Simulation summary

In experiments on BaAgBi (P63/mmc), the volume is 32.17 Å³/atom (293 K, diffraction). Within r2SCAN+rVV10, BaAgBi [P-6m2] is found to have a mean atomic volume of 33.1 Å³/atom.
Within r²SCAN, Y2Ag [Cmcm] is found to have an elastic stiffness C11 of 91.6 GPa, an elastic stiffness C12 of 42.6 GPa, an elastic stiffness C13 of 36.3 GPa, an elastic stiffness C22 of 110 GPa, an elastic stiffness C23 of 26.9 GPa and an elastic stiffness C33 of 95.5 GPa.
Within r²SCAN, tetragonal Mn2Ni9Pd intermetallic [P4/mmm, No. 123] is found to have an elastic stiffness C11 of 268 GPa, an elastic stiffness C12 of 160 GPa, an elastic stiffness C13 of 155 GPa, an elastic stiffness C33 of 269 GPa, an elastic stiffness C44 of 131 GPa and an elastic stiffness C66 of 139 GPa.
Within r²SCAN, CaCu2F11 [I4/mcm] is found to have a m_e* (DOS) of 8.7 mₑ, an effective DOS N_c (T = 300 K) of 6.4e+20 cm^-3, an energy offset of the next same-spin conduction band of 0.16 eV, an effective hole mass of 3.7 mₑ, a hole DOS effective mass of 15 mₑ and a N_v at 300 K of 1.5e+21 cm^-3.
Within r²SCAN, YScAg4 [Cmmm] is found to have an electronic DOS at the Fermi energy of 0.37 per eV per atom.
Within r²SCAN, triclinic AgPdF6 (silver palladium fluoride) [P-1, No. 2] is found to have a mean atomic volume of 13.3 Å³/atom.
tetragonal Ba2MnO4 (barium manganese oxide) [I4/mmm, No. 139] was studied in r2SCAN+U, where its electron band mass equals 0.43 mₑ.
monoclinic C6H6ClN3 [P2_1/c, No. 14] was studied in r2SCAN+rVV10, where its Cl 3p orbital occupancy per atom equals 5.7 and its mean energy of the filled chlorine 3p states measured from the valence band edge equals -0.66 eV.
Within r²SCAN, rhombohedral Ta2MnAl3 intermetallic [R-3m, No. 166] is found to have a mean atoms-in-molecules (AIM) basin volume for Ta of 18.4 Å^3, a mean atoms-in-molecules (AIM) basin volume for Mn of 24.6 Å^3 and a mean atoms-in-molecules (AIM) basin volume for Al of 10.0 Å^3.
Within r2SCAN with spin–orbit coupling, monoclinic BaSnI4 (barium tin iodide) [C2/m, No. 12] is found to have a spin-splitting energy ΔE (VB) of 0.00 meV, a valence-band spin-splitting strength α_v of 0.00 eV Å, a spin-orbit-induced spin splitting in the conduction band of 0.00 meV and a k-linear conduction-band spin-splitting coefficient of 0.00 eV Å.
monoclinic ordered Ba0.5Ca0.5CO3 [C2/c, No. 15] was studied in r²SCAN, where its energy offset between the first and second valence bands equals 0.38 eV.
Within r²SCAN, orthorhombic Ca4IrSn8 intermetallic [Pmm2, No. 25] is found to have a mean atoms-in-molecules (AIM) basin volume for Ca of 15.0 Å^3, a mean atoms-in-molecules (AIM) basin volume for Ir of 28.1 Å^3 and a mean atoms-in-molecules (AIM) basin volume for Sn of 32.4 Å^3.